crystal & symmetry & theory & result & experiment \\
\hline
α-GaN & - & DFT (PBEsol) & elastic constant C33 384.1 GPa; elastic constant C44 91.12 GPa; Poisson's ratio (Hill average) 0.263; Vickers hardness (empirical estimate) 16.14 GPa; longitudinal speed of sound in a polycrystal 7.377 km/s; transverse speed of sound in a polycrystal 4.182 km/s & C33 = 398 GPa (wurtzite), C44 = 105 GPa (wurtzite, single crystal, bulk), Poisson's ratio = 0.18 (single crystal, 298 K), Vickers hardness = 12 GPa (wurtzite, single crystal, 2 N load, average, as-grown, Vickers indentation), longitudinal speed of sound = 7.799 km/s (single crystal, average of measured single-crystal elastic constants), transverse speed of sound = 4.44 km/s (from the single-crystal elastic constants) \\
Mo2NbPt & P42/mmc & DFT (PBEsol) & elastic constant C33 467.9 GPa; elastic constant C44 59.92 GPa; Poisson's ratio (Hill average) 0.338; longitudinal speed of sound in a polycrystal 5.577 km/s; transverse speed of sound in a polycrystal 2.757 km/s; elastic Debye temperature 367.6 K & - \\